First-principles data

compound & symmetry & system & functional & remark & result & expt. \\
\hline
YbGeP2 & P3m1, No. 156 & cell parameters taken from EuGeP2 & DFT (r2SCAN) & doubtful & density of states within about 0.2 eV of the Fermi level 0.185 states/eV per atom & - \\
FeCoPtNi & Pmmm & +0.8% biaxial strain in the (010) plane & DFT (PBEsol) & - & longest distance from Co to its first shell of neighbours 2.590 Å; strain normal to the (010) plane -0.953 % & - \\
Fe-Co-Pt compound Fe2Co2Pt & I4mm, No. 107 & - & rSCAN & - & net moment 1.93 μB per atom & - \\
tantalum sulfide Ta2S5 & C2/m, No. 12 & - & hybrid DFT (HSE06) & - & calculated band gap 0.35 eV & - \\
Ru2GeSi & P21, No. 4 & (001) biaxial strain, ε = +1% & r2SCAN+rVV10 & - & calculated smallest direct gap 0.336 eV & unstrained RuSi0.5Ge0.5 (alloy, P213): band gap = 0.2 eV (electrical transport) \\
In3AlP3Sb & Amm2, No. 38 & - & r2SCANh & - & calculated band gap 1.02 eV & - \\
molybdenum trioxide & - & 2D slab, -1% in-plane biaxial strain & HSE06@PBE & - & ionization potential 9.55 eV & - \\
potassium plumbate & Cmcm, No. 63 & - & DFT (PBE) & - & mean electron mass 0.46 electron masses & - \\
tin tungsten oxide SnWO5 & Pm, No. 6 & at a pressure of 20 GPa & WC & - & volume 11.9 Å³ per atom & - \\
cubic barium zirconate & Pm-3m, No. 221 & at a pressure of 4.5 GPa & GW (G0W0@PBE) & - & calculated smallest direct gap 4.823 eV & BaZrO3 (cubic perovskite, Pm-3m) at ambient pressure: smallest direct gap = 5.3 eV (Γ-Γ) \\
Sc3GaAl2N6 & Amm2 & -2.4% biaxial strain in the (100) plane & DFT (PBEsol) & - & calculated smallest direct gap 2.059 eV & - \\
WMo3Se8 & P-6m2 & - & PBE+D3(BJ) & without LO-TO splitting & top optical phonon 350 cm⁻¹ & - \\
Ni3Zn3Ge2 & Pm & +1% biaxial strain in the (001) plane & DFT (PBEsol) & - & longest distance from Ni to its first shell of neighbours 2.745 Å; strain normal to the (001) plane -1.198 % & - \\
MnCoP & Pnma & -2.25% biaxial strain in the (001) plane & MACE-MPA-0 (machine-learned potential) & - & volume 10.9 Å³ per atom & unstrained MnCoP (Pnma): volume = 11.64 Å³/atom (diffraction) \\
La3Y3TaNbO14 & P1, No. 1 & (001) biaxial strain, ε = -0.8% & DFT (PBEsol) & - & longest distance from O to its first shell of neighbours 2.439 Å; strain normal to the (001) plane 0.486 % & - \\
gold scandium telluride AuScTe2 & R3m, No. 160 & - & DFT (r2SCAN) & - & density of states within about 0.2 eV of the Fermi level 0.383 states/eV per atom; mean Fermi velocity 2.369 10⁵ m/s & - \\
HfSnSi2O8 & I-4m2, No. 119 & - & HSE06@PBE & - & calculated band gap 4.77 eV & - \\
ZrTiSn2Te8 & P2/m & - & r2SCAN+rVV10 & doubtful: it includes the strain energy of another functional's geometry & energy of formation -0.50 eV per atom & - \\
Al2PAs & Cm, No. 8 & - & DFT (PBE) & - & hole mass (harmonic mean over directions) 0.293 m_e & - \\
HgAsSe2 & R-3m, No. 166 & - & PET-OMat-S (machine-learned potential) & - & shear modulus (Hill average) 11.87 GPa; Young's modulus (Hill average) 33.10 GPa; elastic constant C11 82.80 GPa; elastic constant C12 38.57 GPa; elastic constant C13 39.51 GPa; elastic constant C33 72.49 GPa & - \\
Li2I3 & R-3c & on the lattice of Ag2I3 & DFT (PBEsol) & - & calculated band gap 0.00 eV & - \\
titanium dibromide & - & 2D slab, uniaxial ε = -1.2% along the shortest lattice translation & DFT (PBEsol) & - & hole mass (harmonic mean over directions) 1.570 m_e; energy relative to the unstrained cell 1.379 meV/atom; uniaxial stress, positive in tension -0.984 N/m & - \\
Ru-Ir-Co compound Ru2Ir5Co5 & P3m1, No. 156 & (0001) biaxial strain, ε = -2.25% & DFT (r2SCAN) & - & net moment 0.87 μB per atom & - \\
niobium pentoxide & Cmmm, No. 65 & [100] axis strained uniaxially by +2.4% & SevenNet-l3i5 (machine-learned potential) & - & energy relative to the unstrained cell 4.832 meV/atom; uniaxial stress, positive in tension 4.564 GPa & - \\